Computed values

* MgTiSi2O7 [C2]: mBJ (remark: doubtful) CBM effective mass 8.12 mₑ
* O4 Pb2 Ta1 [I4/mmm, No. 139]: DFT-HSE06 (remark: without LO-TO splitting) highest-frequency Γ mode without LO–TO splitting 569 cm-1
* Al1 Ga1 In2 O6 [Cm, No. 8], (010) biaxial strain, ε = +1%: DFT-r2SCAN (remark: doubtful) harmonic average of the effective mass of holes over crystal directions 3.388 mₑ
* C20H10N2 [P-1, No. 2], at 4.5 GPa: rVV10 (remark: doubtful: the cell isn't fully relaxed) lowest optical phonon frequency at Γ (imaginary shown as negative) 61.79 cm-1
* Ir2 Ti1 [Cmcm, No. 63]: DFT-r2SCAN electronic density of states near the Fermi level (within about 0.2 eV) 0.931 states/eV per atom
* ordered Sn0.5Si0.5O2 [Pmma, No. 51]: DFT-r2SCAN energy relative to the ordered F-43m structure 33.22 meV per atom
* S1 Se1 Ta1 [R3m, No. 160], R3m ordered phase, 30% dissimilar pairs: mBEEF electronic density of states near the Fermi level (within about 0.4 eV) 0.627 states/eV per atom
* Ba2 Cd1 F2 Se2 [P-4m2, No. 115], under +3.6% shear between [100] and [001]: DFT-HSE06 strong optical absorption onset E_onset at 10 μm⁻¹ 3.883 eV, R(589 nm) 13.90 %, index of refraction n for 589 nm light 2.189, optical extinction coefficient at a wavelength of 589 nm 0.000, index of refraction n for 193 nm light 2.220, optical extinction coefficient at a wavelength of 193 nm 1.511
* Cu2 H1 P1 Se4 [P1, No. 1]: TASK CBM effective mass 0.42 mₑ
* Na2LiAu3C6 [R32]: AM05 harmonic average of the effective mass of holes over crystal directions 0.885 mₑ
* Mn1 Ni3 S4 [P-43m, No. 215], constrained to the ZnNi3S4 lattice: DFT-PBEsol nearest-neighbor distance averaged over all atoms 2.148 angstrom, mean Mn-site bond distance (CN = 10) 2.359 angstrom
* Ag6 Co1 [R-3m, No. 166]: DFT-PBEsol density ρ 10.60 g/cm^3, nearest-neighbor distance averaged over all atoms 2.753 angstrom, cell parameter a 2.808 angstrom, lattice parameter c 48.57 angstrom, mean Ag-site bond distance (CN = 12) 2.829 angstrom
* Cl1 N3 [Cmc21, No. 36], at 2 GPa: rev-vdW-DF2 (remark: doubtful) harmonic average of the effective mass of holes over crystal directions 5.556 mₑ
* Cs1 H1 Te1 [P21/m, No. 11]: vdW-DF2 average volume per atom 41.7 Å³ per atom
* Re1 S4 Sn1 [P2/m, No. 10]: rev-vdW-DF2 electronic density of states near the Fermi level (within about 0.2 eV) 0.626 states/eV per atom
* B4 C1 Cl6 O1 [R3m, No. 160]: DD-r²SCANH theoretical electronic band gap 7.55 eV
* double perovskite Sr2AlNbO6, (001) biaxial strain, ε = +1.5%: DFT-r2SCAN strain-induced change in total energy 5.508 meV per atom, average in-plane stress (tensile positive) 4.846 GPa
* C1 Co1 La2 Ni1 [P4/mmm, No. 123]: DFT-r2SCAN heat of formation -0.16 eV/atom
* Cu2CrBr6 [R3], on the lattice of Cu2CrCl6: optPBE-vdW theoretical electronic band gap 0.00 eV
* Cl1 O3 Rb1 U1 [P21/m, No. 11]: PET-OMat-S (machine-learned potential) average volume per atom 22.2 Å³ per atom [lab value: volume = 20.88 Å³/atom (296 K, diffraction)]
* Cu5 Fe3 [P2/m, No. 10], at 16 GPa: DFT-HSE06 magnetization M 0.00 μ_B/atom
* Be1 Cd5 S5 Te1 [P3m1, No. 156]: MACE-MPA-0 (machine-learned potential) compression modulus 50 GPa
* Cd1 K1 O2 Rb1 [I4mm, No. 107], (001) biaxial strain, ε = +3%: DFT-HSE06 lattice strain Δd/d0 of the (001) planes -1.418 %
* Na2 Nb1 O6 Ta1 [Imm2, No. 44]: DFT-r2SCAN heat of formation -2.84 eV/atom
* Pd1 Pt1 Si2 [P4/mmm, No. 123]: PET-OMat-S (machine-learned potential) average volume per atom 14.4 Å³ per atom
* B2 P1 Sb1 [P3m1, No. 156]: DFT-r2SCAN Debye temperature ΘD from the average sound velocity 652.1 K
* Zn8SeTe7 [Pmm2], +3.6% shear strain between [100] and [001]: TPSSh strong optical absorption onset E_onset at 10 μm⁻¹ 3.038 eV, R(589 nm) 25.56 %, index of refraction n for 589 nm light 3.043, optical extinction coefficient at a wavelength of 589 nm 0.068, index of refraction n for 193 nm light 1.824
* Ga2 Ni2 S5 [P63/mmc, No. 194]: DFT-HSE06 theoretical electronic band gap 0.00 eV
* Ne [P63/mmc, No. 194], at 1.5 GPa: PET-OMat-S+D3(BJ) (machine-learned potential) (remark: doubtful: it relaxed to a cell whose proportions differ from the given one's by over 8%) average volume per atom 16.9 Å³ per atom
* Hg1 Mg4 Pt3 [P4/mmm, No. 123]: DFT-HSE06 electronic density of states near the Fermi level (within about 0.2 eV) 0.203 states/eV per atom
* Cu2 Ge1 Te4 Zn1 [Ama2, No. 40]: DFT-HSE06 (remark: doubtful: it includes the strain energy of another functional's geometry) energy relative to the ordered I-4 structure 83.03 meV per atom
* C1 Si1 [P3m1, No. 156], (11-20) biaxial strain, ε = +1%: DFT-HSE06 theoretical electronic band gap 2.53 eV [lab value: unstrained C1 Si1 (4H, P63mc): band gap = 3.26 eV (indirect)]